Calculations on Si5C3Ge2 in I-4m2 (+0.8% biaxial strain in the (001) plane) with r²SCAN-L yield a volume of 14 Å³/atom. Calculations on InSbSTe2 in C2/m with r²SCAN+D3(BJ) yield a highest Gamma-point phonon wavenumber of the calculated cell of 242.4 cm⁻¹. With GGA-PBEsol, we obtain for BaSrAuGa in R3m, no. 160 a volume of 36 Å³/atom. Calculations on Ru2IrNi2Al5 in P4mm (-1.5% uniaxial strain along [100]) with PET-OMat-S (machine-learned potential) yield a volume of 13 Å³/atom. Calculations on SrCaPb2TeSe3 in Pm, no. 6 with PET-OMat-S (machine-learned potential) yield a Debye temperature derived from elastic moduli of 210.6 K. Calculations on SnPbCl2I2 in P-1, no. 2 with rVV10 yield a lattice constant a of 6.314 angstrom, a unit cell dimension b of 9.009 angstrom, a c of 9.302 angstrom, a mass density of 5.065 g cm⁻³ and an average nearest-neighbor distance of 2.937 angstrom. With r²SCAN+rVV10, we obtain for K2GaScO4 in P2/m a calculated VBM–CBM gap of 4.0 eV. With GGA-PBEsol, we obtain for Ba2P in I4/mmm, no. 139 a second-order elastic constant C33 of 84.26 GPa, a second-order elastic constant C44 of 11.12 GPa, a polycrystalline Poisson's ratio ν (Hill average) of 0.267, a longitudinal sound velocity vl (polycrystalline) of 3.290 km/s, a speed of sound (shear waves, polycrystal) of 1.854 km/s and a Debye temperature derived from elastic moduli of 190.2 K. With r2SCAN meta-GGA, we obtain for orthorhombic ZnSiN2 (-1% (001) biaxial strain) a lowest zone-center optical phonon frequency (negative if imaginary) of 146.9 cm⁻¹, an orientationally averaged electronic relative permittivity εr,∞ of 4.779 and a directionally averaged long-wavelength refractive index of 2.186. Experimentally, ZnSiN2 (Pna21) has a refractive index of 2.179 (film, at 676.4 nm, in the basal plane, TE min guided mode, assumed to be n_x). Calculations on Cd3N2 in R-3c, no. 167 with HSE06 hybrid DFT yield a calculated VBM–CBM gap of 0.0 eV. With HSE06 hybrid DFT, we obtain for RbK2ReO4 in I-4 (-1.6% biaxial strain in the (001) plane) (remark: without LO-TO splitting) a highest phonon wavenumber at q = 0 (without LO–TO splitting) of 888 cm⁻¹. Calculations on zinc-blende BeSe in F-43m (-2.4% biaxial strain in the (111) plane) with HSE06 hybrid DFT yield a calculated smallest direct gap of 5.348 eV, an energy relative to the unstrained structure of 12.96 meV per atom and an average of the two in-plane principal stresses (tension taken as positive) of -5.209 GPa. As measured, unstrained BeSe (zincblende, F-43m) has a smallest direct gap of 5.5 eV (direct gap at zone centre). Calculations on zinc blende CdSe (-3% equibiaxial strain in (110), other strain components zero) with GGA-PBEsol yield a calculated smallest direct gap of 0.535 eV. In experiments on unstrained CdSe (sphalerite, F-43m), the band gap is 1.7 eV (300 K, direct). With PET-OMAD-S (machine-learned potential), we obtain for Pb2CdS2Se in P-3m1 a second-order elastic constant C44 of 32.45 GPa, a polycrystalline Poisson's ratio ν (Hill average) of 0.329, a longitudinal sound velocity vl (polycrystalline) of 3.435 km/s, a speed of sound (shear waves, polycrystal) of 1.733 km/s and a Debye temperature derived from elastic moduli of 199.6 K. With MACE-MPA-0 (machine-learned potential), we obtain for ZrCu2 in P21/m, no. 11 (using the ZrGe2 cell parameters) (remark: without LO-TO splitting) a highest phonon wavenumber at q = 0 (without LO–TO splitting) of 211 cm⁻¹. Calculations on Nb6AlIn2C3 in Cm, no. 8 with GGA-PBEsol yield a volume of 15 Å³/atom. Calculations on SnSiO4 in I-4 (+4.5% biaxial strain in the (001) plane) with r2SCAN meta-GGA (remark: without LO-TO splitting) yield a highest phonon wavenumber at q = 0 (without LO–TO splitting) of 982 cm⁻¹. Calculations on NO2 in P-1, no. 2 with r²SCAN+D3(BJ) (remark: without LO-TO splitting) yield a highest phonon wavenumber at q = 0 (without LO–TO splitting) of 1764 cm⁻¹. Measurements on NO2 (Im-3) find a highest zone-centre phonon of 1724 cm⁻¹ (Raman). Calculations on InN (sheared by +1.5% between the [1-100] and [0001] axes) with GGA-PBEsol yield an average nearest-neighbor distance of 2.156 angstrom, a minimum distance from N to its nearest neighbors of 2.156 angstrom and a maximum distance from N to its first-shell neighbors of 2.166 angstrom. With DFT-LDA, we obtain for HfAs in P4/nmm, no. 129 an electronic DOS in a window of about ±0.2 eV centered on the Fermi energy of 0.441 states/eV per atom and a mean Fermi speed of 6.312 10⁵ m/s. With WC, we obtain for CsRbLi3Br5 in Cm, no. 8 a volume of 29 Å³/atom. With PET-MAD-S 1.6 (machine-learned potential), we obtain for ZrTiSi in P4/nmm a volume of 18 Å³/atom. With PET-MAD-S 1.6 (machine-learned potential), we obtain for CsS in P-6m2 a volume of 39 Å³/atom. When CsS (Immm) is measured, the volume is 43.97 Å³/atom (diffraction). Calculations on Ga5AlP3Sb3 in P3m1 (on the lattice of Ga5AlP3As3) with GGA-PBEsol yield an electronic DOS in a window of about ±0.4 eV centered on the Fermi energy of 0.076 states/eV per atom.